Calculated properties

With r²SCAN, we obtain for orthorhombic Sb<sub>2</sub>InSn (space group Cmmm, #65) a ΔE<sub>f</sub> of -0.02 eV per atom.
Calculations on VPO5 (space group P42/mbc) (+1% uniaxial strain along [001]) with WC yield a CBM effective mass of 2.64 m₀.
Calculations on monoclinic AsS<sub>2</sub> (space group C2/m, #12) with r2SCAN+D3(BJ) yield a CBM effective mass of 0.45 m₀.
With mBEEF, we obtain for TiCu4Al3 (space group P4/mmm) (remark: doubtful: it includes the strain energy of another functional's geometry) a ΔE<sub>f</sub> of -0.26 eV per atom.
Calculations on TaPt4S7Se3 (space group P3m1) with r2SCAN+D3(BJ) yield a calculated E<sub>g</sub> of 0.00 eV.
With HSE06, we obtain for Ta3NiO8 (space group Cm) a net spin moment of 0.17 μ_B/atom.
Calculations on MnPd8 (space group I4/mmm) (spins ferromagnetic) with HSE06 (remark: doubtful) yield an average volume per atom of 15.0 Å3/atom.
With r²SCAN, we obtain for triclinic Na<sub>8</sub>Mo<sub>2</sub>N<sub>4</sub>SO<sub>3</sub> (space group P1, #1) a CBM effective mass of 1.06 m₀.
With MACE-MPA-0 (machine-learned potential), we obtain for Co2Zn2AlSn (space group Amm2) (remark: without LO-TO splitting) a highest optical phonon frequency at Γ of 318 cm-1.
With MACE-MPA-0 (machine-learned potential), we obtain for cubic Ta<sub>7</sub>Co (space group Pm-3, #200) an average volume per atom of 17.3 Å3/atom.
Calculations on orthorhombic B<sub>6</sub>AlPSb<sub>6</sub> (space group Imm2, #44) with SevenNet-0 (machine-learned potential) yield a softest optical mode frequency at q = 0 (negative if unstable) of 47.42 cm-1.
Calculations on rhombohedral LiKPb<sub>2</sub>Cl<sub>6</sub> (space group R3, #146) with GGA-PBEsol yield an average volume per atom of 28.7 Å3/atom.
With MACE-MPA-0+D3(BJ) (machine-learned potential), we obtain for monoclinic SnSSe (space group Pm, #6) a ΔE<sub>f</sub> of -0.47 eV per atom.
With rVV10, we obtain for CClAs (space group I4mm) a softest optical mode frequency at q = 0 (negative if unstable) of 59.90 cm-1.
Calculations on hexagonal TaAl<sub>2</sub> (space group P6<sub>4</sub>22, #181) with HSE06 yield an average volume per atom of 16.7 Å3/atom.
Calculations on tetragonal InSbS<sub>2</sub> (space group P4/mmm, #123) with HSE06 yield a ΔE<sub>f</sub> of -0.12 eV per atom.
Calculations on monoclinic Li<sub>2</sub>InGaSe<sub>2</sub>Te<sub>2</sub> (space group C2, #5) with GGA-PBEsol yield a transverse sound velocity v<sub>t</sub> of the polycrystalline aggregate of 1.698 km s⁻¹ and a θ<sub>D</sub>^el of 187.3 K.
Calculations on rhombohedral Nb<sub>6</sub>Pt<sub>7</sub> (space group R-3m, #166) with vdW-DF2 (remark: doubtful: it includes the strain energy of another functional's geometry) yield a ΔE<sub>f</sub> of -0.28 eV per atom.
With r²SCAN, we obtain for orthorhombic Zr<sub>3</sub>Sc<sub>3</sub>Rh<sub>4</sub>In<sub>6</sub> (space group Amm2, #38) an average DOS within approximately ±0.4 eV of the Fermi level of 0.553 states/eV per atom.
Calculations on rhombohedral Ga<sub>7</sub>NP<sub>6</sub> (space group R3m, #160) with HSE06 yield a calculated E<sub>g</sub> of 0.50 eV.
With r²SCAN, we obtain for monoclinic BaSnCuSe<sub>3</sub> (space group P2<sub>1</sub>/m, #11) a cell parameter a of 8.910 angstrom, a lattice parameter b of 4.193 angstrom, a lattice parameter c of 9.076 angstrom, a density of 5.666 g/cm³, an average distance from each atom to its closest neighbor of 2.716 angstrom and a β (conventional cell) of 105.8 °.
Calculations on hexagonal VB<sub>2</sub> with TM yield an average volume per atom of 7.7 Å3/atom. As measured, it has a volume of 7.93 Å³/atom (295 K, diffraction).
With PET-OMat-S (machine-learned potential), we obtain for tetragonal CaAg<sub>6</sub>Ge<sub>2</sub> (space group P4/mmm, #123) (+2% biaxial strain in the (001) plane) an average volume per atom of 19.9 Å3/atom.
With r²SCAN, we obtain for tetragonal Nb<sub>3</sub>CuFe<sub>2</sub> (space group P4/mmm, #123) a net spin moment of 0.44 μ_B/atom.
Calculations on orthorhombic KBa<sub>2</sub>BiO<sub>5</sub> (space group Immm, #71) (-0.5% biaxial strain in the (010) plane) with LAK yield a strain-induced change in total energy of 0.837 meV/atom and an average in-plane stress (tensile positive) of -0.848 GPa.
Calculations on orthorhombic Sr<sub>2</sub>Os<sub>4</sub>GeP<sub>3</sub> (space group Amm2, #38) with GGA-PBEsol yield an average volume per atom of 17.7 Å3/atom.
Calculations on hexagonal WSi2 (space group P6222) with HSE06 yield a calculated E<sub>g</sub> of 0.41 eV. As measured, WSi2 (hexagonal, P6222) has a band gap of 0.4 eV (film, from temperature dependence of resistivity, resistivity versus temperature).
Calculations on hexagonal NbO (space group P-6m2, #187) with HSE06 yield an average DOS within approximately ±0.2 eV of the Fermi level of 0.356 states/eV per atom and an average band velocity magnitude at E<sub>F</sub> of 8.275 10⁵ m/s.
Calculations on orthorhombic CTe<sub>2</sub> (space group Pbcn, #60) (+1.2% biaxial strain in the (001) plane) with PET-OMAD-S+D3(BJ) (machine-learned potential) yield an average volume per atom of 25.3 Å3/atom.
With PET-MAD-S 1.6 (machine-learned potential), we obtain for tetragonal ordered In<sub>0.2</sub>Sc<sub>0.8</sub>N (space group I4/m, #87) (remark: without LO-TO splitting) a highest optical phonon frequency at Γ of 548 cm-1.
With r²SCAN, we obtain for Cd5SnS5Te (space group P3m1) (on the lattice of Pb5SnS5Te) a calculated minimum direct energy gap of 1.260 eV.
With rSCAN, we obtain for monoclinic Si (space group C2/m, #12) (+3.6% biaxial strain in the (010) plane, other dimensions held) a reciprocal of the direction-averaged inverse hole effective mass of 0.242 m₀. As measured, unstrained Si (diamond, Fd-3m) has a hole mass of 0.5 m_e (298 K).